First-principles data

Compound	Space group	System	Method	Remark	Volume per atom [Å³ per atom]	expt.
platinum(IV) sulfide (PtS₂)	P3̄m1	-	vdW-DF-cx	-	17.3	volume = 18.26 Å³/atom (diffraction)
Nb2MoN3	P-3m1	-	PET-OMAD-S (machine-learned potential)	-	10.3	-
iron (Fe)	Im3̄m	ferromagnetic (110) planes stacked antiferromagnetically	DFT-LDA	doubtful: the cells may differ in a second way, such as a distortion that only some of them made, so their differences needn't come from the stated change	9.6	Fe (Im-3m): volume = 11.77 Å³/atom (300 K, diffraction)
zinc metatitanate (ZnTiO₃)	Pna2₁	ε_biax = +3% in the (001) plane	DFT (PBE)	-	10.8	-
LaLuO3	P3m1	-	PBE+D3(BJ)	-	14.6	-
Al4PN3	Cm	-	r²SCAN+D4	-	12.5	-
β-silicon nitride	P6₃/m	ε_biax = -1.5% in the (0001) plane	DFT (PBE)	-	10.4	unstrained Si3N4 (P63/m): volume = 10.39 Å³/atom (200 K, diffraction)
Mn₂CsP₂	I4/mmm	ε_biax = -2.25% in the (110) plane	DFT (PBE)	-	20.7	unstrained Mn2CsP2 (I4/mmm): volume = 23.87 Å³/atom (diffraction)
TiHfCuAs₃	Pmm2	-	PET-OMat-S (machine-learned potential)	-	17.3	-
boron phosphide (BP)	P6̄m2	-	GFN1-xTB (tight binding)	-	15.9	BP (F-43m): volume = 11.77 Å³/atom (diffraction)
GaIn₃NAs₃	R3m	-	DFT (PBE)	-	25.1	-
NiPd₃Co₂Fe₂	P2/m	ε_biax = -1.6% in the (001) plane	DFT (PBE)	-	12.7	-
pyrochlore silver tantalate	Fd3̄m	ε_biax = -2.4% in the (110) plane	MACE-MPA-0 (machine-learned potential)	-	14.3	unstrained AgTaO3 (R3c): volume = 12.10 Å³/atom (diffraction)
elpasolite dipotassium sodium hexafluoroaluminate	-	ε_biax = +0.75% in the (111) plane	DFT (PBE)	-	14.2	unstrained K2NaAlF6 (Fm-3m): volume = 13.36 Å³/atom (diffraction)
AlSc₂InO₆	R3	-	DFT (PBEsol)	-	11.0	-
ordered InAs₀.₅Sb₀.₅	P4̄m2	ε_biax = +1% in the (001) plane	PET-OMAD-S (machine-learned potential)	-	31.6	-